Computed values

| Crystal | Space group | Case | Method | Remark | Result | experimental value |
|---|---|---|---|---|---|---|
| rock-salt InN | Fm-3m | -1.5% uniaxial strain along [110] | PBEsol+D3 | - | strain energy per atom 2.635 meV/atom; tension-positive uniaxial stress -4.490 GPa | - |
| MnP-type WP | Pnma | -2% uniaxial strain along [100] | DFT-PBEsol | - | electron-phonon mass enhancement parameter λ 0.462; electron mean free path (EMFP) at 300 K 4.532 nm | unstrained WP (Pnma): electron–phonon coupling constant = 0.453 (single crystal, by McMillan's formula, McMillan formula) |
| monoclinic intermetallic LaHf2Cd3In6 | C2/m | - | DFT-r2SCAN | - | D(E) averaged from about 0.4 eV below to about 0.4 eV above E_F 0.357 states/eV per atom | - |
| K2H2Se | C2/c | - | DFT (LDA) | - | volume per atom 20.5 A^3/atom | - |
| tetragonal intermetallic TiPd2Sn | I4/mmm | - | AM05 | - | D(E) averaged from about 0.2 eV below to about 0.2 eV above E_F 0.532 states/eV per atom; Fermi velocity averaged over the Fermi surface 2.839 10⁵ m/s | - |
| cubic molybdenum aluminum germanide (Mo6AlGe) | Pm-3 | - | DFT (LDA) | doubtful: it includes the strain energy of another functional's geometry | formation energy per atom -0.23 eV per atom | - |
| Ba2Au | Cmce | - | AM05 | doubtful: it relaxed to a cell whose proportions differ from the given one's by over 8% | D(E) averaged from about 0.2 eV below to about 0.2 eV above E_F 0.758 states/eV per atom | - |
| tetragonal intermetallic BaEu4Na | P4/mmm | - | DFT-PBEsol | - | bulk modulus 13 GPa | - |